ordered ZnTe₀.₂₅Se₀.₇₅ (R3m, #160); r2SCAN+rVV10; volume per atom: 23.8 Å³/atom
Li4Nb2O5 (Cmmm); r2SCAN meta-GGA; calculated density: 4.48 g/cm^3; energy relative to competing phases: 237 meV/atom; cohesive energy of the solid: 5.23 eV/atom; D(E_F): 0.21 per eV per atom
Ta₃AuO₈ (Ibam, #72); r2SCAN meta-GGA; κ_L along a at 300 K (BTE, r2SCAN): 2.68 W/mK; r2SCAN lattice thermal conductivity κ_L in the b direction at 300 K from the phonon Boltzmann equation: 1.83 W/mK; lattice thermal conductivity along the c axis at 300 K (BTE, r2SCAN): 2.22 W/mK; phonon mean free path at which the normalized cumulative κ_L reaches 0.5 (BTE with r2SCAN, T = 300 K): 1.4 nm; isotope-pure κ_ph at T = 300 K, averaged over directions (BTE, r2SCAN): 2.24 W/mK; fractional four-phonon contribution to the inverse lifetime of heat-carrying phonons at 300 K from Boltzmann transport theory at the r2SCAN level: 13.0 %
Al2SeS2 (I41md); r2SCAN+rVV10; total (electronic + ionic) dielectric constant: 6.7
D03 Fe₃Ge; r2SCAN meta-GGA; enthalpy of formation: -0.01 eV/atom
Ba₅OS₄ (I4, #79); the Bethe-Salpeter equation for an X-ray absorption spectrum (on r2SCAN's bands); σ_abs at the first S K-edge XAS peak (BSE): 0.19 Mb
BaY2O4 (Pnma); r2SCAN0; total magnetic moment per atom: 0.00 μ_B/atom
Ir₂Mg₃Y₄(001) surface (P2/m, #10); r2SCAN meta-GGA; E_vac − E_F: 3.28 eV
ordered Hf₀.₅Zr₀.₅(202̄1) surface (P6̄m2, #187); r2SCAN meta-GGA; surface energy σ: 1.92 J m-2
Ga₂ZnS₄ (P3̄m1, #164); HSE06+D3; volume per atom: 19.7 Å³/atom
Ga₄SrO₇(111) surface (C2/c, #15); r2SCAN meta-GGA; valence band maximum below the vacuum level: 5.88 eV
ordered Hf₀.₇₅Ti₀.₂₅N (Pm3̄m, #221); r2SCAN meta-GGA; calculated density: 11.89 g/cm^3; energy relative to competing phases: 42 meV/atom; cohesive energy of the solid: 7.25 eV/atom; D(E_F): 0.35 per eV per atom
RhNiSc₄(310) surface (I422, #97); r2SCAN meta-GGA; surface energy σ: 1.40 J m-2
MgNa₂GeO₄ (Pc, #7); r2SCAN meta-GGA (remark: without LO-TO splitting); highest Γ-point phonon frequency: 788 1/cm
orthorhombic MgSiN₂ (Pna2₁, #33); r2SCAN meta-GGA; modulus of rigidity (G): 114 GPa; Young's modulus (Y): 284 GPa; vs measured: shear modulus 113 GPa (powder), Young's modulus 281 GPa (ceramic)
HoMnGe (Pnma); r2SCAN meta-GGA; modulus of rigidity (G): 53 GPa; Young's modulus (Y): 132 GPa
CdGdCsTe₃ (Cmcm, #63); r2SCAN+rVV10; volume per atom: 37.3 Å³/atom; vs measured: volume 37.29 Å³/atom (293 K, diffraction)
NdCu3Ga4O12 (Im-3); r2SCAN+U with independent particles and r2SCAN+U's gap; polarization-dependent absorption edge shift: 0.00 eV; high-frequency dielectric constant ε_∞ in the independent-particle approximation: 7.57; optical absorption coefficient α at 589 nm: 51.82 per μm; theoretical maximum solar cell efficiency for a film 30 nm thick: 21.94 %
In₄GeSb₂Te (I4̄2m, #121); r2SCAN, intrinsic part, bands filled at 300 K; unconventional spin Hall conductivity (r²SCAN, spin polarisation along the spin flow): 3 ħ/e S/cm; spin Hall conductivity (r2SCAN): 5 ħ/e S/cm
Rh4Zn3Sn (Im-3m), spin-orbit: if heavy; the Boltzmann equation for a metal (r2SCAN, scaled by Ziman's formula, with PBEsol's spin-orbit correction); ρ_ph(77 K) from Ziman's formula (r2SCAN, with any SOC correction): 0.83 micro-ohm cm
Ni₃Mg₂Si Laves phase; r2SCAN meta-GGA; rms Fermi velocity: 4.21 10⁵ m/s; a-axis plasma frequency: 2.69 eV; b-axis plasma energy ħω_p: 2.69 eV; c-axis plasma frequency: 5.21 eV
Cu₂MgP₂O₈ (P1̄, #2); r2SCAN+U; volume per atom: 10.8 Å³/atom
Cu3Au-type PbPt₃; r2SCAN meta-GGA; enthalpy of formation: -0.11 eV/atom
Ga₂Si₄O₁₁ (P1, #1); r2SCAN+rVV10; volume per atom: 13.1 Å³/atom
Bi₂CeO₄Se (P4/mmm, #123); r2SCAN+rVV10; calculated density: 8.82 g/cm^3; energy relative to competing phases: 18 meV/atom; cohesive energy of the solid: 5.04 eV/atom
AlZn₃Ba₂ (P6̄m2, #187); r2SCAN meta-GGA; volume per atom: 29.1 Å³/atom
Hf₂Sc₃Sb₃ (P6₃/mcm, #193); the bands' velocities (r2SCAN, with PBEsol's spin-orbit correction); unscreened plasma frequency (r2SCAN, spin-orbit corrected where applicable): 3.18 eV
Tl2HgSnSe4 (I-42m); AMSET without the carriers' screening of phonons (r2SCAN's bands fitted to HSE06's, with spin-orbit coupling); μ_n at 900 K from AMSET: 10 cm²/(V s); AMSET-calculated power factor (PF) at 900 K, maximised over electron concentration: 13.7 μW/(cm K²); Seebeck coefficient calculated with AMSET at 900 K and an electron concentration of 10¹⁹ cm⁻³: -436 μV/K; peak n-type ZT at 900 K with an assumed lattice thermal conductivity: 0.75; AMSET-calculated n-type mobility at 900 K along the axis with the second-highest mobility: 9 cm²/(V s); intrinsic electron–polar-phonon scattering rate at 900 K: 337.6 per ps
BiSc₂Se (P6₃/mmc, #194); r2SCAN+rVV10; modulus of rigidity (G): 48 GPa; Young's modulus (Y): 118 GPa
CrVAs₂ (Pmc2₁, #26), transition: Néel; r2SCAN linear response; mean-field Néel temperature T_N from linear-response theory: 857 K; Curie-Weiss temperature from linear response: 41 K; magnon band width W_mag (linear-response method): 353 meV; magnon velocity v_m calculated by the linear-response method: 52.7 km s⁻¹
Al₁₂V (Im3̄, #204); r2SCAN meta-GGA; enthalpy of formation: -0.07 eV/atom
AlCd₂CuS₄ (I4̄, #82); r2SCAN meta-GGA; ε_∞ (r2SCAN): 5.90